BaCa3Ge8 (R32) was studied in r2SCAN meta-GGA, where its wavenumber of the lowest-lying optical phonon at the Brillouin zone centre (negative if imaginary) equals -41.24 cm-1.
Within LDA+SOC, cubic CuRhZrSc (F-43m) (+0.75% (001) biaxial strain) is found to have a computed band-gap energy of 0.00 eV.
Within AM05, C15 Ni2Hf (Fd-3m) is found to have a volume per atom of 13.3 Å3/atom. In experiments on it, the volume is 13.72 Å³/atom (diffraction).
ZnS (P63mc) was studied in r2SCAN meta-GGA, where its lattice parameter along the a axis equals 3.811 Å, its c lattice constant equals 49.80 Å, its volumetric mass density equals 4.134 g/cm³ and its ⟨dNN⟩ equals 2.333 Å. Experimentally, it has a = 3.82, c = 50.08 Å (16-layer polytype, diffraction). Experimentally, ZnS (wurtzite, P63mc) has a density of 4 g/cm³.
Within HSE06 hybrid DFT, hexagonal Na3Sb (P63/mmc) is found to have a volume per atom of 29.0 Å3/atom. Measurements on it find a volume of 29.48 Å³/atom (diffraction).
MgCd4Te5 (R3m) (+0.75% uniaxial strain along [1-100]) was studied in r2SCAN+rVV10, where its volume per atom equals 34.4 Å3/atom.
Within HSE06 hybrid DFT, WC-type MoN (P-6m2) (+1.2% shear strain between [11-20] and [0001]) is found to have a wavenumber of the lowest-lying optical phonon at the Brillouin zone centre (negative if imaginary) of 503.1 cm-1.
cubic AlCo7 (Fm-3m) (+1.5% [001] uniaxial strain) was studied in PET-OMat-S (machine-learned potential), where its wavenumber of the lowest-lying optical phonon at the Brillouin zone centre (negative if imaginary) equals 85.18 cm-1.
YAlSi2 (P-3m1) was studied in SevenNet-l3i5 (machine-learned potential), where its wavenumber of the lowest-lying optical phonon at the Brillouin zone centre (negative if imaginary) equals 80.11 cm-1.
Within HSE06 hybrid DFT, tetragonal ZnCu2Hf (P4/mmm) is found to have an electronic DOS in a window of about ±0.2 eV centered on the Fermi energy of 0.673 states/eV per atom.
BaRhIrSn2 (I-4m2) was studied in r2SCAN+rVV10+SOC, where its electronic DOS in a window of about ±0.2 eV centered on the Fermi energy equals 0.358 states/eV per atom.
Zn2PN3 (Cmc21) (+2% uniaxial strain along [100]) was studied in r2SCAN meta-GGA, where its first-shell P bond distance (max.) equals 1.721 Å and its avg. transverse strain εT equals -0.507 %.
Cs4ZnP2 (R-3m) (+1.6% biaxial strain in the (0001) plane) was studied in r2SCAN meta-GGA, where its wavenumber of the lowest-lying optical phonon at the Brillouin zone centre (negative if imaginary) equals 30.12 cm-1, its average high-frequency dielectric constant equals 4.571 and its n_avg (long-wavelength limit, mean over directions) equals 2.138.
Within WC, tetragonal PtY2N2 (I4/mmm) is found to have an electronic DOS in a window of about ±0.2 eV centered on the Fermi energy of 0.140 states/eV per atom.
Ga2BP3 (P3m1) (+2.4% uniaxial strain along [0001]) was studied in PBEsol on HSE06 bands + spin-orbit coupling, where its μp at 300 K (isotropic average) equals 446.8 cm²/Vs, its hole mobility along the stress direction at 300 K equals 192.9 cm²/Vs and its 300 K mobility of holes averaged over directions perpendicular to the stress equals 573.8 cm²/Vs.
Within r2SCAN meta-GGA, tetragonal Hg3BeS4 (I-42m) is found to have a direction-averaged hole mass mh (harmonic mean) of 0.239 m_e.
Within DFT-LDA, AuCd-type IrMo (+2% (001) biaxial strain) is found to have an electronic DOS in a window of about ±0.2 eV centered on the Fermi energy of 0.677 states/eV per atom and an avg. Fermi velocity vF of 5.731 10⁵ m/s.
SnSi2 (I41/amd) (-0.75% biaxial strain in the (001) plane) was studied in HSE06 hybrid DFT, where its computed minimum direct band gap equals 0.660 eV.
Within HISS, monoclinic V3Ti2C4 (C2/m) (at 12 GPa) is found to have a volume per atom of 9.5 Å3/atom.
Within AM05, hexagonal SrCa2Br6 (P-62m) is found to have a conduction-band effective mass of 0.49 m_e.
Within PET-OMAD-S (machine-learned potential), Si5CGe4 (I-4m2) (+2.4% shear strain between [110] and [001]) is found to have a wavenumber of the lowest-lying optical phonon at the Brillouin zone centre (negative if imaginary) of 74.32 cm-1.
Within DFT (PBEsol), orthorhombic TlLiNa2I4 (Cmmm) (-1% (010) biaxial strain) (remark: without LO-TO splitting) is found to have a highest optical phonon frequency at Γ of 215 cm-1.
Within TASK, rhombohedral RaNa4P2 (R-3m) is found to have a computed minimum direct band gap of 2.462 eV.
Within DFT (PBEsol), cubic BiLi2Rb (Fm-3m) is found to have a wavenumber of the lowest-lying optical phonon at the Brillouin zone centre (negative if imaginary) of 81.07 cm-1.